DFT results

* NaIrSi (P4/nmm): r2SCAN+rVV10 volume per atom 18.7 A^3/atom
* Au2Co2O5 (No. 12): r2SCAN+U volume per atom 13.4 A^3/atom
* GeC (No. 51): r2SCAN+rVV10 volume per atom 16.7 A^3/atom
* Mo8Ni3N12 (No. 12): r²SCAN volume per atom 10.6 A^3/atom
* KCoO2 (P1): r²SCAN volume per atom 16.9 A^3/atom [observed: KCoO2 (P4/nmm): volume 14.36 Å³/atom (diffraction)]
* SnNi9Hf2 (No. 123): PBEsol volume per atom 12.4 A^3/atom
* MnNa2N2 (No. 72): r²SCAN volume per atom 13.0 A^3/atom
* Ir2Si3S3 (No. 148): r²SCAN volume per atom 17.0 A^3/atom